Crystal & Space group & System & Functional & Remark & Result & observed \\
\hline
orthorhombic CsCuF$_5$ & Immm & - & HISS & - & softest optical mode frequency at q = 0 (negative if unstable) 45.53 cm^-1 & - \\
tetragonal CaAuCuGe$_2$ & I$\bar{4}$m2 & - & r2SCAN meta-GGA & without LO-TO splitting & maximum zone-center phonon frequency (no LO-TO splitting) 243 cm^-1 & - \\
monoclinic InAl$_2$P$_2$Sb & Cm & - & PET-OMat-S (machine-learned potential) & - & bulk modulus K 62 GPa & - \\
monoclinic TiGeO$_4$ & P2/c & using the SnGeO$_4$ cell parameters & r2SCAN meta-GGA & - & average nearest-neighbor distance 1.927 Å; mean bond length between the Ti site and its 6 nearest neighbours 2.011 Å & - \\
zinc-blende CoN & - & - & MACE-MPA-0 (machine-learned potential) & - & average volume per atom 9.5 Å^3/atom & - \\
tetragonal Mg$_3$ZrIr$_4$ & P4/mmm & using the Mg$_3$TaIr$_4$ cell parameters & r2SCAN meta-GGA & - & intrinsic resistivity at 300 K 4.1 uOhm cm & - \\
cubic InGa$_7$Sb$_8$ & F$\bar{4}$3m & - & PET-OMat-S (machine-learned potential) & - & average volume per atom 30.8 Å^3/atom & - \\
orthorhombic TaWTi$_2$C$_4$ & Pmm2 & - & HSE06 hybrid DFT & doubtful: it includes the strain energy of another functional's geometry & heat of formation -0.17 eV per atom & - \\
SnMo2S5Se & Cm & - & r²SCAN+rVV10 & - & heat of formation -0.72 eV per atom & - \\
K2LuTlI6 & R3 & - & PET-OMAD-S (machine-learned potential) & - & polycrystalline shear modulus in the Voigt-Reuss-Hill approximation 3.85 GPa; VRH-averaged elastic modulus E 10.50 GPa; single-crystal elastic constant C11 19.27 GPa; single-crystal elastic constant C12 12.30 GPa; single-crystal elastic constant C13 10.62 GPa; single-crystal elastic constant C33 13.19 GPa & - \\
tetragonal NbRh$_2$Cu & P4/mmm & - & GGA-PBEsol & - & intrinsic resistivity at 300 K 11.5 uOhm cm & - \\
CuSO4 & I-4 & - & r²SCAN+D4 & - & average volume per atom 12.3 Å^3/atom & CuSO4 (Pnma): volume = 11.27 Å³/atom (100 K, diffraction) \\
monoclinic Cu$_2$B$_2$S$_3$Se & C2 & -1% equibiaxial strain in (001) & PET-OMat-S (machine-learned potential) & - & energy relative to the unstrained structure 1.714 meV/atom; mean biaxial stress (tension positive) -1.898 GPa & - \\
monoclinic In$_2$Sc$_3$P$_3$N$_2$ & C2/m & - & r²SCAN+D3(BJ) & - & heat of formation -0.94 eV per atom & - \\
orthorhombic FrAuS & Cmcm & - & r2SCAN meta-GGA & - & average volume per atom 35.8 Å^3/atom & - \\
rhombohedral Li$_2$AgBiBr$_6$ & R3 & - & DD-RSH-CAM+SOC & doubtful: the step to a band edge, which was taken from another method's bands, may not hold here & calculated min. direct gap 3.630 eV & - \\
monoclinic TaNb$_2$Se$_6$H$_3$ & Cm & - & r²SCAN+D3(BJ) & without LO-TO splitting & maximum zone-center phonon frequency (no LO-TO splitting) 1283 cm^-1 & - \\
hexagonal Ni$_3$In$_2$Ge & P6/mmm & -2.4% equibiaxial strain in (11$\bar{2}$0) & r2SCAN meta-GGA & - & density of states N(E) averaged over approximately E$_F$ ± 0.2 eV 0.523 states/eV per atom; energy relative to the unstrained structure 11.53 meV/atom; mean biaxial stress (tension positive) -4.636 GPa & - \\
Al1 Au1 La1 Si2 & I4mm & - & GGA-PBEsol & - & density of states N(E) averaged over approximately E$_F$ ± 0.2 eV 0.262 states/eV per atom; free-carrier plasma energy averaged over all directions 4.913 eV; free-carrier plasma energy in the ab plane 5.582 eV; c-axis unscreened plasma energy 3.179 eV; ρ × λ (directional average) 17.04 10⁻¹⁶ Ω m²; resistivity–mean free path product in the basal plane 13.51 10⁻¹⁶ Ω m² & - \\
tetragonal AgAuCdSiS$_4$ & I$\bar{4}$ & - & HISS & doubtful: the cell and its end members may not have kept one structure & excess enthalpy over a mechanical mixture of I$\bar{4}$2m Ag$_2$CdSiS$_4$ and I$\bar{4}$2m Au$_2$CdSiS$_4$ -0.683 meV/atom & - \\
rhombohedral B$_5$PAsSb$_3$ & R3m & - & LAK & - & calculated E$_g$ 0.94 eV & - \\
hexagonal Sc$_3$Pb & P6$_3$/mmc & - & PET-OMat-S (machine-learned potential) & - & heat of formation -0.29 eV per atom & - \\
orthorhombic HfS$_2$ & Pca2$_1$ & - & HSE06 hybrid DFT & - & theoretical density 6.802 g/cm³; average nearest-neighbor distance 2.530 Å; lattice constant a 6.371 Å; b 6.052 Å; unit cell dimension c 6.144 Å; d$_{avg}$ (S site to first-shell neighbours) 2.609 Å & HfS2 (P-3m1): density = 6.03 g/cm³ \\
tetragonal RuPt$_2$Zn & P4/mmm & - & PBEsol+DMFT & - & largest paramagnetic-state d-shell local moment at long times 0.334 μB; maximum equal-time d-shell moment 1.554 μB; m*/m$_{band}$ 1.237 & - \\
Sr3Fe2PbO9 & P-3m1 & - & HSE06 hybrid DFT & - & average volume per atom 12.4 Å^3/atom & - \\
monoclinic MgH$_4$O$_2$Br$_2$ & C2/m & - & evGW@r²SCAN & - & calculated E$_g$ 8.34 eV & - \\
rhombohedral GaAl$_4$As$_3$N$_2$ & R3m & - & GGA-PBEsol & - & density of states N(E) averaged over approximately E$_F$ ± 0.2 eV 0.103 states/eV per atom; polycrystalline shear modulus in the Voigt-Reuss-Hill approximation 35.57 GPa; VRH-averaged elastic modulus E 94.26 GPa; single-crystal elastic constant C11 127.7 GPa; single-crystal elastic constant C12 69.76 GPa; single-crystal elastic constant C13 53.87 GPa & - \\
tetragonal RaTe$_3$ & P$\bar{4}$2$_1$m & - & GGA-PBEsol & - & m$_e$* 0.20 m_0 & - \\
orthorhombic Ta$_2$Nb$_2$AsSb$_3$ & Pmm2 & - & r²SCAN+D3(BJ)-ATM+SOC & doubtful: it includes the strain energy of another functional's geometry & heat of formation -0.25 eV per atom & - \\
InGa2B2P5 & R3m & - & HSE12s & - & average volume per atom 17.6 Å^3/atom & - \\
orthorhombic CaO$_2$ & Cmcm & +3% equibiaxial strain in (001) & HSE06 hybrid DFT & - & calculated min. direct gap 4.849 eV; energy relative to the unstrained structure 9.713 meV/atom; mean biaxial stress (tension positive) 3.607 GPa & - \\
rhombohedral K$_2$TlPBr$_6$ & R$\bar{3}$ & - & r2SCAN meta-GGA & - & heat of formation -1.19 eV per atom & - \\